B6 Ni20 Sn3 in Fm-3m, cubic, Fe-for-Ni substitution (3-fold site), 1 out of 20 by GGA-PBEsol => largest on-site spin moment 0.005 Bohr magnetons
MgRuN2 in R3m, (11-20) surface, 8.2 Å film by GGA-PBE => IP 3.78 eV
RuCo3Ni2 in Pmmm by PET-OMat-S (machine-learned potential) => incompressibility 190 GPa
RuRhAl2 in P4/mmm, (110) surface, 6.3 Å film by r²SCAN => DOS within ~0.2 eV of EF 0.668 states/eV per atom
stishovite (silicon dioxide) by r²SCAN => calculated largest energy gap near the Fermi level 6.441 eV, calculated energy separation between the highest filled and lowest empty states 6.441 eV [experiment: optical gap 8.75 eV (single crystal, 290 K, optical absorption threshold)]
černýite (CCdTS) by r²SCAN => lattice parameter a 5.584 Å, c-axis length 10.88 Å [experiment: a = 5.59 Å]
ordered In0.75Ga0.25Se in Cm, monoclinic by PBE+D3(BJ) => lattice parameter a 16.57 Å, lattice constant b 3.957 Å, c-axis length 6.873 Å, density 5.431 g/cm^3, average nearest-neighbor distance ⟨dNN⟩ 2.586 Å, lattice angle β of the conventional cell 97.95 deg
Au4 Ca1 O8 Sr1 in I-4, tetragonal by SCAN => calculated largest energy gap near the Fermi level 2.171 eV, calculated energy separation between the highest filled and lowest empty states 2.171 eV
Sn5GeSi10 in P2, Mg substituting for Sn (site 2 of 4), 1 in 10 by WC (remark: doubtful: it includes the strain energy of another functional's geometry) => substitution energy 1.08 eV
Al1 Ga1 In3 N5 in R3m, rhombohedral, Pb-for-Ga substitution, 1 out of 4 by revTPSS (remark: doubtful: the moment doesn't fit the electron count, so bands are partly filled on this k-mesh) => net spin magnetisation per cell 0.556 Bohr magnetons, largest on-site spin moment 0.069 Bohr magnetons
Ag1 Mg1 in R-3m, rhombohedral, (10-10) facet, 5.2 Å slab by GGA-PBE (remark: doubtful) => DOS within ~0.2 eV of EF 0.429 states/eV per atom
Hf1 O5 W1 in Pm, monoclinic, N-for-O substitution (site 2 of 5), 10% N doping by GGA-PBEsol => lattice parameter a 3.842 Å, lattice constant b 3.803 Å, c-axis length 6.532 Å, ⟨d⟩ from the doped site to its 2 NNs 2.064 Å, lattice volume change on a per-atom basis -0.808 %
BN (boron nitride) in P-6m2, hexagonal, freestanding sheet, 2 layers thick by GGA-PBEsol (remark: doubtful) => IP 5.94 eV
N8 Sc7 Y1 in R-3m, rhombohedral, O-for-N substitution (site 4 of 4), 12.5% O doping by GGA-PBE => lattice parameter a 3.223 Å, c-axis length 63.27 Å, ⟨d⟩ from the doped site to its 6 NNs 2.364 Å, lattice volume change on a per-atom basis -0.507 %
O6 Si2 Sn1 Zn1 in C2/c, monoclinic, (001) facet, 7.7 Å slab by PBE0@PBE => IP 7.62 eV
ordered Sn0.5Ge0.5O2 in Pmn21, orthorhombic, (100) facet, 6.2 Å slab by GGA-PBE => calculated minimum vertical band gap 1.238 eV